{"compound": "TaSiC2", "space_group": "P63mc", "method": "PBEsol", "formation enthalpy [eV atom⁻¹]": 0.09}
{"compound": "InAu3O2 (0001)", "space_group": "R-3m, no. 166", "system": "13.5 Å slab", "method": "PBEsol", "γ_surf [J/m^2]": 0.13}
{"compound": "Sn2Ge2Se2STe", "space_group": "Pm, no. 6", "method": "HSE06", "remark": "doubtful: it includes the strain energy of another functional's geometry", "E_mix (ref. Sn2Ge2Se3Te and Sn2Ge2S3Te, both Pm) [meV atom⁻¹]": -1.649}
{"compound": "2H-tantalum disulphide", "expt.": "formation enthalpy -354 kJ/mol, or -1.223 eV/atom (powder, Kubaschewski's thermochemical tables)", "method": "PBE+D3(BJ)", "formation enthalpy [eV atom⁻¹]": -1.18}
{"compound": "YSc2InN4 (100)", "space_group": "I-4m2, no. 119", "system": "4.6 Å slab", "method": "PBEsol", "mean nearest-neighbor separation [Å]": 2.166, "separation of the film's two opposite outermost atomic planes [Å]": 2.684, "closest atom–atom distance [Å]": 2.084}
{"compound": "GaAl4P5", "space_group": "I-4, no. 82", "method": "PBEsol+D3(BJ)", "remark": "doubtful", "me* [m0]": 0.33}
{"compound": "GaAl2PAs2", "space_group": "Imm2, no. 44", "system": "neutral As-site vacancy, calculated in a cell of 30 atoms", "method": "PBE", "average displacement of first-nearest-neighbor atoms away from the defect site [Å]": -0.209, "largest host-atom relaxation distance [Å]": 0.498}
{"compound": "SnSi3 (11-20)", "space_group": "P3m1, no. 156", "system": "6.1 Å film with H-terminated surfaces", "method": "HSE03", "theoretical band gap Eg [eV]": 2.50}
{"compound": "Cd4Te3Se", "space_group": "P-43m, no. 215", "method": "PBE", "V/N [Å³ per atom]": 34.6}
{"compound": "Ba2NaAgCu2O4", "space_group": "P-1, no. 2", "method": "MACE-MPA-0 (machine-learned potential)", "elastic-constant Debye temperature TD [K]": 200.4}
{"compound": "NbW2Mo2C5", "space_group": "P3m1, no. 156", "system": "W-site Fe (site 2 of 2), 1 out of 8", "method": "r²SCAN", "average DOS within approximately ±0.4 eV of the Fermi level [states/eV per atom]": 0.269}
{"compound": "Zn2SnGeO6", "space_group": "R3, no. 146", "system": "Ge-site In, 1 out of 4", "method": "WC", "remark": "doubtful", "cell spin magnetic moment [Bohr magnetons]": 0.001, "highest spin moment of any atom [Bohr magnetons]": 0.000}
{"compound": "Au2AgSn", "space_group": "Cmcm, no. 63", "method": "r²SCAN", "average DOS within approximately ±0.2 eV of the Fermi level [states/eV per atom]": 0.273}
{"compound": "GaAl2As3 (11-20)", "space_group": "P3m1, no. 156", "system": "10.1 Å slab", "method": "PBE0@PBE", "E_vac − E_CBM [eV]": 3.87}
{"compound": "H-lanthanum orthoborate (010)", "system": "5.1 Å slab", "method": "PBE", "ionization potential [eV]": 6.51}
{"compound": "titanium(IV) carbide (0001)", "space_group": "P63/mmc, no. 194", "system": "4.3 Å slab", "expt.": "TiC (Fm-3m): mean surface energy 1.19 J/m² (polycrystal)", "method": "PET-OMAD-S (machine-learned potential)", "γ_surf [J/m^2]": 1.82}
{"compound": "Ga2AlAsSb2", "space_group": "P3m1", "system": "(11-20) surface, 8.5 Å film", "method": "PBEsol", "ionization potential [eV]": 4.80}
{"compound": "MgCd2O3 (11-20)", "space_group": "P3m1, no. 156", "system": "3.4 Å slab", "method": "RPBE", "E_vac − E_CBM [eV]": 3.62}
{"compound": "HfPtSe3Te", "space_group": "Pm, no. 6", "method": "rev-vdW-DF2", "formation enthalpy [eV atom⁻¹]": -0.73}
{"compound": "AlBN2", "space_group": "P-4m2, no. 115", "system": "Al-site Pb, 1 out of 8", "method": "PBE+D3", "cell spin magnetic moment [Bohr magnetons]": 1, "highest spin moment of any atom [Bohr magnetons]": 0.340}
{"compound": "MgCu2O3", "space_group": "Pmmn", "method": "PBEsol", "average DOS within approximately ±0.4 eV of the Fermi level [states/eV per atom]": 0.354}
{"compound": "ScAlN2", "space_group": "P3m1", "system": "(11-20) surface, 10.0 Å film", "method": "PBE", "ionization potential [eV]": 4.26}
{"compound": "delta-gallium monoselenide", "system": "freestanding sheet, 3 layers thick", "method": "r²SCAN+D3(BJ)", "mean nearest-neighbor separation [Å]": 2.444, "geometric thickness (center to center of the outermost atoms) [Å]": 20.84, "average spacing between neighboring layers [Å]": 8.045}
{"compound": "ZrTiO4", "space_group": "Pmc21", "expt.": "ZrTiO4 (columbite-type (alpha-PbO2), disordered cations, Pbcn): bulk modulus 144 GPa (ceramic, 300 K, high-pressure x-ray diffraction)", "method": "PBEsol", "bulk modulus B0 [GPa]": 43}